Calculated properties

r2SCAN run on MoF5 (molybdenum pentafluoride) (C2/m) finished: atomisation energy per atom = 4.33 eV per atom
rev-vdW-DF2 run on Cs2W3O9(TeO3) (P6_3) finished: elastic stiffness c33 = 52.2 GPa, elastic stiffness c44 = 21.7 GPa, elastic stiffness c66 = 49.2 GPa
RPBE run on La3Si2 (P4/mbm) finished: cell length a = 7.997 angstrom, cell length c = 4.492 angstrom [experiment: a = 7.87, c = 4.5 Å]
PBEsol run on orpiment (As2S3) (P21/c) finished: cell length a = 4.060 angstrom, b = 9.516 angstrom, cell length c = 12.157 angstrom, β = 109.03 deg [experiment: a = 4.22, b = 9.57, c = 11.46 Å (monoclinic layered orpiment, powder XRD, on the paper's own axes)]
r2SCAN0 run on beta-selenium tetrachloride finished: cell length a = 16.928 angstrom, b = 9.971 angstrom, cell length c = 15.439 angstrom, β = 116.88 deg
r2SCAN run on Na2CdGe2Se6 (Cc) finished: cell length a = 7.649 angstrom, b = 13.310 angstrom, cell length c = 12.227 angstrom, β = 98.66 deg
r2SCAN run on δ-yttrium sulfide finished: volume per atom = 23.9 Å3/atom [experiment: volume 23.57 Å³/atom (293 K, diffraction)]
rVV10 run on tetragonal Heusler Rh2FeSn finished: Rh spin moment = 0.42 Bohr magnetons, Fe spin moment = 3.11 Bohr magnetons